Task: estimate the r2SCAN result for Fe2Ni3Al (space group No. 123).
Answer: cell volume per atom 11.4 Å³ per atom

Q: What does r2SCAN+rVV10 give for Ta2In (space group No. 129)?
A: The cell volume per atom is 19.4 Å³ per atom.

Q: What does r2SCAN+rVV10 give for In15GaN16 (space group P-42m)?
A: The cell volume per atom is 15.2 Å³ per atom.

Task: estimate the r2SCAN result for LiCu5Mg3Zn4Al4Se16 (space group P1).
Answer: cell volume per atom 22.2 Å³ per atom

Q: What does r2SCAN+rVV10 give for LiTlI4 (space group No. 82)?
A: The cell volume per atom is 39.9 Å³ per atom.

Q: What does r2SCAN give for BaLaZn2Si2 (space group No. 164)?
A: The cell volume per atom is 24.6 Å³ per atom.

Q: What does r2SCAN+rVV10 give for LiMg2InTe4 (space group No. 121)?
A: The cell volume per atom is 33.1 Å³ per atom.

Q: What does HSE06+D3 give for orthorhombic SiS2 (space group No. 72)?
A: The cell volume per atom is 23.2 Å³ per atom.
As measured, SiS2 (Ibam) has a volume of 24.96 Å³/atom (diffraction).

Task: estimate the r2SCAN result for TbInSe2 (space group No. 166).
Answer: cell volume per atom 28.7 Å³ per atom

Q: What does HSE06 give for Mo2O3 (space group No. 60)?
A: The cell volume per atom is 10.6 Å³ per atom.

Q: What does r2SCAN give for PtHf8As4Te8 (space group No. 166)?
A: The cell volume per atom is 24.6 Å³ per atom.

Task: estimate the r2SCAN+rVV10 result for Ca3Zn2As2Se2 (space group No. 166).
Answer: cell volume per atom 22.8 Å³ per atom

Task: estimate the r2SCAN+U result for Sr2NiO4 (space group I4/mmm).
Answer: cell volume per atom 12.9 Å³ per atom

Q: What does r2SCAN give for NaLiO (space group No. 62)?
A: The cell volume per atom is 12.1 Å³ per atom.

Q: What does r2SCAN give for LaNb3O9 (space group Pnma)?
A: The cell volume per atom is 14.0 Å³ per atom.

Q: What does HSE06 give for Ru4Ge3Si (space group No. 146)?
A: The cell volume per atom is 13.8 Å³ per atom.

Task: estimate the r2SCAN result for Zn7Si3O12Te (space group No. 218).
Answer: cell volume per atom 14.0 Å³ per atom

Q: What does HSE06 give for ScOI (space group No. 59)?
A: The cell volume per atom is 25.1 Å³ per atom.

Q: What does r2SCAN give for Na3SrNb4O12 (space group No. 204)?
A: The cell volume per atom is 12.1 Å³ per atom.

Task: estimate the r2SCAN+U+rVV10 result for Cu2O (space group No. 57).
Answer: cell volume per atom 12.6 Å³ per atom
Measurements on Cu2O (Pn-3m) find a volume of 12.97 Å³/atom (diffraction).

Q: What does r2SCAN give for CaPdGe3 (space group No. 223)?
A: The cell volume per atom is 19.2 Å³ per atom.

Q: What does r2SCAN give for InAs3O6 (space group P21)?
A: The cell volume per atom is 17.9 Å³ per atom.

Task: estimate the r2SCAN result for NaCl-type LuN.
Answer: cell volume per atom 13.3 Å³ per atom
In the lab, it shows a volume of 13.53 Å³/atom (diffraction).

Q: What does r2SCAN+rVV10 give for CaTa2O5(OH)2 (space group Amm2)?
A: The cell volume per atom is 12.2 Å³ per atom.

Task: estimate the r2SCAN result for mäkinenite (NiSe).
Answer: cell volume per atom 16.1 Å³ per atom
As measured, NiSe (P63/mmc) has a volume of 15.55 Å³/atom (diffraction).

Q: What does r2SCAN give for YIr3B (space group No. 221)?
A: The cell volume per atom is 14.8 Å³ per atom.

Q: What does r2SCAN give for PbHf2O5 (space group No. 14)?
A: The cell volume per atom is 13.8 Å³ per atom.

Q: What does r2SCAN+rVV10 give for BaPaW2N6 (space group P4/mmm)?
A: The cell volume per atom is 15.1 Å³ per atom.

Q: What does HSEsol give for CsAs3O6 (space group No. 4)?
A: The cell volume per atom is 19.6 Å³ per atom.

Task: estimate the r2SCAN result for MgNiGa (space group No. 129).
Answer: cell volume per atom 15.8 Å³ per atom

Task: estimate the r2SCAN+rVV10 result for Tl2HfO3 (space group Pnma).
Answer: cell volume per atom 20.8 Å³ per atom

Task: estimate the r2SCAN+rVV10 result for C (space group Immm).
Answer: cell volume per atom 10.2 Å³ per atom
When it is measured, the volume is 10.30 Å³/atom (diffraction).